DFT results

Pb5SnS6 (#12), neutral S on the Pb site (site 1 of 3), 36-atom cell; HSE; calculated widest gap in the density of states around EF: 0.906 eV; calculated ε(lowest unoccupied) − ε(highest occupied): 0.906 eV
YSc3Al2N6 (#12); HSE; calculated widest gap in the density of states around EF: 1.418 eV; calculated ε(lowest unoccupied) − ε(highest occupied): 1.418 eV
K3AuSe2 (#167), neutral Se self-interstitial, 24-atom cell; PBEsol0; calculated widest gap in the density of states around EF: 3.565 eV; calculated ε(lowest unoccupied) − ε(highest occupied): 3.565 eV
Ga6Al2As7Sb (Pmm2), neutral As vacancy (site 2 of 4), 32-atom cell; DD-PBE0; calculated widest gap in the density of states around EF: 0.405 eV; calculated ε(lowest unoccupied) − ε(highest occupied): 0.000 eV
Mo2SSeTe2 (#6), neutral Te vacancy (site 1 of 2), 36-atom cell; rVV10; calculated widest gap in the density of states around EF: 0.369 eV; calculated ε(lowest unoccupied) − ε(highest occupied): 0.369 eV
Cs2Sn2O3 (R-3m); HSE; calculated widest gap in the density of states around EF: 1.689 eV; calculated ε(lowest unoccupied) − ε(highest occupied): 1.689 eV
delafossite AgAlO2 (R-3m), Hg substituting for Ag, 1 in 7; DFT-LDA; calculated widest gap in the density of states around EF: 0.676 eV; calculated ε(lowest unoccupied) − ε(highest occupied): 0.000 eV [observed: undoped AgAlO2 (R-3m): optical gap = 3.6 eV (powder, diffuse reflectance)]
CuGaCl2I2 (#1), neutral I vacancy (site 2 of 2), 36-atom cell; CAM-B3LYP; calculated widest gap in the density of states around EF: 4.316 eV; calculated ε(lowest unoccupied) − ε(highest occupied): 4.316 eV; M_tot per cell: 1 Bohr magnetons; max. atomic spin moment ms: 0.323 Bohr magnetons
majindeite (Mg2Mo3O8), Sr at the Mo position, 1 in 6; r²SCAN (remark: doubtful: the cells may differ in a second way, such as a distortion that only some of them made, so their differences needn't come from the stated change); calculated widest gap in the density of states around EF: 1.074 eV; calculated ε(lowest unoccupied) − ε(highest occupied): 0.518 eV
wurtzite-derived Mg2PN3, Sb at the Mg position, 1 in 16; GGA-PBEsol (remark: doubtful); calculated widest gap in the density of states around EF: 0.781 eV [observed: undoped Mg2PN3 (Cmc21): band gap = 5.3 eV (powder, N K-edge X-ray emission and absorption spectroscopy)]
α-V2O5 (Pmmn), Re substituting for V, 1 in 8; HSEsol (remark: doubtful); calculated widest gap in the density of states around EF: 1.344 eV [observed: undoped V2O5 (Pmmn): band gap = 2.2 eV]
SrScPO (#26); HSE; calculated widest gap in the density of states around EF: 2.228 eV; calculated ε(lowest unoccupied) − ε(highest occupied): 2.228 eV
P4N6O (#58), Sb at the N position (3-fold site), 1 in 24; HSE; calculated widest gap in the density of states around EF: 4.177 eV; calculated ε(lowest unoccupied) − ε(highest occupied): 4.177 eV
Cd4Zn3SeTe6 (R3m), P substituting for Te (site 3 of 6), 1 in 18; GGA-PBEsol (remark: doubtful); calculated widest gap in the density of states around EF: 0.337 eV
GaAlBAs3 (#6), In at the Ga position (site 1 of 2), 1 in 4; r²SCAN; calculated widest gap in the density of states around EF: 0.647 eV; calculated ε(lowest unoccupied) − ε(highest occupied): 0.647 eV
Ba3SiO5 (P-43m); SOGGA11-X; calculated widest gap in the density of states around EF: 6.079 eV; calculated ε(lowest unoccupied) − ε(highest occupied): 6.079 eV
wurtzite-derived magnesium germanium nitride, In at the Ge position, 1 in 8; HSEsol; calculated widest gap in the density of states around EF: 3.046 eV; calculated ε(lowest unoccupied) − ε(highest occupied): 0.538 eV; M_tot per cell: 1 Bohr magnetons; max. atomic spin moment ms: 0.412 Bohr magnetons [observed: MgGeN2 (Pna21): band gap = 4.28 eV (film, optical transmittance)]
GaAl5As2Sb4 (#156), Zn at the Ga position, 1 in 4; HSE; calculated widest gap in the density of states around EF: 0.597 eV; calculated ε(lowest unoccupied) − ε(highest occupied): 0.000 eV
In4AlP4As (#119), Si at the Al position, 1 in 5; HSE; calculated widest gap in the density of states around EF: 1.350 eV; calculated ε(lowest unoccupied) − ε(highest occupied): 0.000 eV
CaCoF5 (#15), neutral F vacancy (site 3 of 3), 28-atom cell; HSE (remark: not the ground state; doubtful: the result may owe much to the strain of another method's geometry); calculated widest gap in the density of states around EF: 0.966 eV; calculated ε(lowest unoccupied) − ε(highest occupied): 0.733 eV
LiNb3O8 (lithium triniobate) (#1), neutral O vacancy (site 4 of 8), 36-atom cell; HSE; calculated widest gap in the density of states around EF: 3.303 eV; calculated ε(lowest unoccupied) − ε(highest occupied): 0.534 eV; M_tot per cell: 2 Bohr magnetons; max. atomic spin moment ms: 0.396 Bohr magnetons [observed: undoped LiNb3O8 (P21/c): band gap = 3.76 eV (powder, diffuse reflectance)]
Ra2MgF6 (#139), neutral F vacancy (2-fold site), 45-atom cell; GGA-PBEsol; calculated widest gap in the density of states around EF: 4.590 eV; calculated ε(lowest unoccupied) − ε(highest occupied): 0.966 eV
SrGe2I6, neutral I vacancy (next to 1 Ge and 2 Sr) in a sheet, 27-atom cell; HSE (remark: doubtful); calculated widest gap in the density of states around EF: 1.509 eV
SrBi2O6 (#162); DD-r²SCANH; calculated widest gap in the density of states around EF: 3.933 eV; calculated ε(lowest unoccupied) − ε(highest occupied): 3.933 eV [observed: optical gap = 2.0 eV (diffuse reflectance)]
thortveitite-type indium disilicate, Nb at the In position, 1 in 6; DD-RSH-CAM; calculated widest gap in the density of states around EF: 3.806 eV; calculated ε(lowest unoccupied) − ε(highest occupied): 2.466 eV; M_tot per cell: 2 Bohr magnetons; max. atomic spin moment ms: 1.584 Bohr magnetons
ordered In0.4Al0.6N (#5), neutral N vacancy (next to 2 Al and 2 In), 30-atom cell; DFT-LDA; calculated widest gap in the density of states around EF: 2.217 eV; calculated ε(lowest unoccupied) − ε(highest occupied): 0.000 eV
MgCd2HgSe4 (#121), Zn at the Hg position, 1 in 5; HSE; calculated widest gap in the density of states around EF: 1.756 eV; calculated ε(lowest unoccupied) − ε(highest occupied): 1.756 eV
Zn3S2Se (#156); GGA-PBEsol; calculated widest gap in the density of states around EF: 1.491 eV; calculated ε(lowest unoccupied) − ε(highest occupied): 1.491 eV
rutile SnO2 (P42/mnm), Se substituting for O, 12.5% Se; HSE (remark: doubtful); calculated widest gap in the density of states around EF: 0.693 eV; calculated ε(lowest unoccupied) − ε(highest occupied): 0.693 eV [observed: undoped SnO2 (P42/mnm): band gap = 3.6 eV (0 K)]
ordered SnS0.5Se0.5 (#160), neutral S on the Sn site (next to 3 S), 28-atom cell; rVV10; calculated widest gap in the density of states around EF: 0.451 eV; calculated ε(lowest unoccupied) − ε(highest occupied): 0.000 eV
moissanite-6H (silicon carbide), Ru at the Si position (site 2 of 3), 1 in 24; HSE12s; calculated widest gap in the density of states around EF: 1.709 eV; calculated ε(lowest unoccupied) − ε(highest occupied): 1.709 eV [observed: undoped SiC (6H, P63mc): band gap = 3.0 eV (UV-Vis-NIR transmission)]
RbBe2F5 (#5), neutral Be vacancy, 32-atom cell; HSE; calculated widest gap in the density of states around EF: 4.990 eV; calculated ε(lowest unoccupied) − ε(highest occupied): 4.990 eV